{"compound": "ThAgLiCs2O4", "space_group": "Cm, monoclinic", "system": "cell parameters taken from Rb2LiAgThO4", "method": "HSE06", "calculated smallest direct gap [eV]": 4.177}
{"compound": "ZnRb2GeSe4", "space_group": "I-42m, tetragonal", "system": "-3% (100) biaxial strain", "method": "PBEsol", "calculated smallest direct gap [eV]": 1.931}
{"compound": "MgZn3O4", "space_group": "I-42m", "system": "-0.5% uniaxial strain along [100]", "experiment": "Mg0.25Zn0.75O (alloy, wurtzite, P63mc): band gap 3.8 eV (film, 300 K, optical absorption)", "method": "GW (G0W0@HSE06)", "calculated smallest direct gap [eV]": 3.803}
{"compound": "Zn2Mg2STe2Se", "space_group": "Pm, monoclinic", "system": "cell parameters taken from Cd2Zn2STe2Se", "method": "HSE06", "calculated smallest direct gap [eV]": 1.752}